DFT results

Q: What does HSE06+D3(BJ) give for C$_{17}$H$_{13}$F$_{3}$O$_{5}$S (space group P$\bar{1}$) (at 0.5 GPa) (remark: doubtful: the cell isn't fully relaxed)?
A: The volume per atom is 9.9 Å3/atom.
Measurements on C17H13F3O5S (P-1) at ambient pressure find a volume of 10.85 Å³/atom (273 K, diffraction).

Q: What does vdW-DF-cx give for Hf$_{3}$NbCN$_{3}$ (space group Amm2) (-1.5% biaxial strain in the (001) plane)?
A: The calculated bandgap is 0.00 eV.